Simulation summary

Q: What does DFT-PBEsol give for Te_{I} in cubic NaI (Fm-3m, cubic) (with 25% tellurium)?
A: The lattice constant a is 6.377 Å, the mean distance from the doped site to its 6 nearest neighbours is 3.189 Å and the change in volume per atom is -0.703 %.

Measurements on Co2B (I4/mcm) find a = 4.997, c = 4.213 Å (tetragonal I4/mcm, 0 K) and a density of 8.05 g/cm³ (tetragonal).
Q: What does DFT-PBEsol give for tetragonal Co2B (I4/mcm, tetragonal)?
A: The lattice constant a is 4.904 Å, the lattice constant c is 4.191 Å, the density is 8.481 g/cm³, the mean distance to the nearest neighbour is 2.102 Å and the shortest distance between two atoms is 2.096 Å.

Task: estimate the DFT-PBE result for TiMoCoAu (P4mm).
Answer: lattice constant a 3.167 Å, lattice constant c 5.989 Å, density 11.05 g/cm³, mean distance to the nearest neighbour 2.625 Å and shortest distance between two atoms 2.517 Å

Task: estimate the PBE+D3(BJ) result for P_{S} (site 3 of 3) in trigonal WMoS3Se (P3m1, trigonal) (with 8.33% phosphorus).
Answer: lattice constant a 3.191 Å, lattice constant c 12.06 Å, mean distance from the doped site to its 3 nearest neighbours 2.427 Å and change in volume per atom -0.929 %

Measurements on ZnS (P63mc) find a = 3.82, c = 6.26 Å (hexagonal).
Task: estimate the DFT-PBE result for wurtzite ZnS.
Answer: lattice constant a 3.843 Å and lattice constant c 6.302 Å

Experimentally, HfGeO4 (I41/a) has a = 4.862, c = 10.497 Å.
Q: What does DFT-PBE give for tetragonal HfGeO4 (I4_1/a, tetragonal)?
A: The lattice constant a is 4.888 Å, the lattice constant c is 10.59 Å, the density is 8.269 g/cm³, the mean distance to the nearest neighbour is 1.851 Å and the shortest distance between two atoms is 1.795 Å.

Q: What does DFT-PBEsol give for P substituting for S in LiGaS2 (P-3m1) (1 in 18)?
A: The lattice constant a is 3.507 Å, the lattice constant c is 6.074 Å, the mean distance from the doped site to its 6 nearest neighbours is 2.536 Å and the change in volume per atom is 0.386 %.

Q: What does DFT-PBEsol give for orthorhombic Pt2GeSi (Pmma, orthorhombic)?
A: The lattice constant a is 4.904 Å, the lattice constant b is 4.905 Å, the lattice constant c is 5.003 Å, the density is 13.55 g/cm³, the mean distance to the nearest neighbour is 2.481 Å and the shortest distance between two atoms is 2.477 Å.

Task: estimate the DFT-PBE result for tetragonal Pb2HfTiO6 (I4mm, tetragonal).
Answer: lattice constant a 5.697 Å and lattice constant c 8.543 Å

Task: estimate the DFT-PBE result for monoclinic InGaAl2N4 (Cm, monoclinic).
Answer: lattice constant a 12.01 Å, lattice constant b 3.247 Å and lattice constant c 11.31 Å

Q: What does DFT-PBEsol give for tetragonal NbWO4 (P-42_1m, tetragonal)?
A: The lattice constant a is 4.921 Å, the lattice constant c is 5.621 Å, the density is 8.313 g/cm³, the mean distance to the nearest neighbour is 1.992 Å and the shortest distance between two atoms is 1.941 Å.

Task: estimate the DFT-PBE result for Cd_{Li} in rhombohedral LiNbO3 (R3c, rhombohedral) (with 12.5% cadmium).
Answer: lattice constant a 5.260 Å, lattice constant c 13.99 Å, mean distance from the doped site to its 6 nearest neighbours 2.355 Å and change in volume per atom 2.807 %

Task: estimate the DFT-PBE result for N_{C} (next to 3 Nb and 3 Ti) in trigonal Ti3NbAl2C2 (P3m1, trigonal) (1-in-8 replacement).
Answer: lattice constant a 3.064 Å, lattice constant c 13.83 Å, mean distance from the doped site to its 6 nearest neighbours 2.138 Å and change in volume per atom -0.567 %

Task: estimate the DFT-PBEsol result for In_{Ge} (site 5 of 7) in trigonal Ge7Sn (P3m1, trigonal) (with 3.57% indium).
Answer: lattice constant a 4.105 Å, lattice constant c 13.51 Å, mean distance from the doped site to its 4 nearest neighbours 2.573 Å and change in volume per atom 1.315 %

Task: estimate the DFT-PBE result for rhombohedral Y2ScAlN4 (R-3m, rhombohedral).
Answer: lattice constant a 3.283 Å and lattice constant c 31.76 Å

Task: estimate the DFT-PBE result for Al_{Ti} in rhombohedral MgB2TiO6 (R-3, rhombohedral) (1-in-4 replacement).
Answer: lattice constant a 4.675 Å, lattice constant c 14.71 Å, mean distance from the doped site to its 6 nearest neighbours 1.946 Å and change in volume per atom -1.056 %

Task: estimate the DFT-r2SCAN result for orthorhombic HfTiGe2Si2 (F222, orthorhombic).
Answer: lattice constant a 5.020 Å, lattice constant b 8.621 Å and lattice constant c 8.818 Å

As measured, ZrTiO4 (orthorhombic, Pbcn) has a density of 5.15 g/cm³ (theoretical density from unit cell).
Task: estimate the DFT-PBEsol result for orthorhombic ZrTiO4 (Pmn2_1, orthorhombic).
Answer: lattice constant a 3.894 Å, lattice constant b 6.239 Å, lattice constant c 9.273 Å, density 2.994 g/cm³, mean distance to the nearest neighbour 1.884 Å and shortest distance between two atoms 1.790 Å

Q: What does DFT-PBEsol give for Au substituting for Co (site 2 of 4) in FeCo7 (P4/mmm) (14.3% Au)?
A: The lattice constant a is 3.582 Å, the lattice constant c is 7.060 Å, the mean distance from the doped site to its 12 nearest neighbours is 2.565 Å and the change in volume per atom is 7.828 %.

Task: estimate the DFT-r2SCAN result for Zn_{Si} in cubic Co3NiSi8 (Pm-3m, cubic) (1-in-16 replacement).
Answer: lattice constant a 5.341 Å, mean distance from the doped site to its 4 nearest neighbours 2.380 Å and change in volume per atom 1.057 %

Q: What does DFT-PBE give for Ni2InSb (Pmn21)?
A: The lattice constant a is 3.814 Å, the lattice constant b is 6.148 Å, the lattice constant c is 5.815 Å, the density is 8.622 g/cm³, the mean distance to the nearest neighbour is 2.574 Å and the shortest distance between two atoms is 2.509 Å.

When unstrained Se (P3121) is measured, a = 4.366, c = 4.954 Å (powder, X-ray diffraction reference card).
Task: estimate the DFT-PBEsol result for trigonal Se ((0001) biaxial strain, ε_∥ = +1.6%).
Answer: lattice constant a 4.123 Å and lattice constant c 5.070 Å

Q: What does rev-vdW-DF2 give for In substituting for Mo (next to 6 S) in TaMo3S5Se3 (P3m1) (11.1% In)?
A: The lattice constant a is 3.302 Å, the lattice constant c is 24.87 Å, the mean distance from the doped site to its 6 nearest neighbours is 2.644 Å and the change in volume per atom is 2.130 %.

Q: What does DFT-PBEsol give for monoclinic Hg2SSe (Cm, monoclinic)?
A: The lattice constant a is 15.72 Å, the lattice constant b is 4.254 Å, the lattice constant c is 7.372 Å, the density is 7.806 g/cm³, the mean distance to the nearest neighbour is 2.580 Å and the β of the conventional cell is 117.9 °.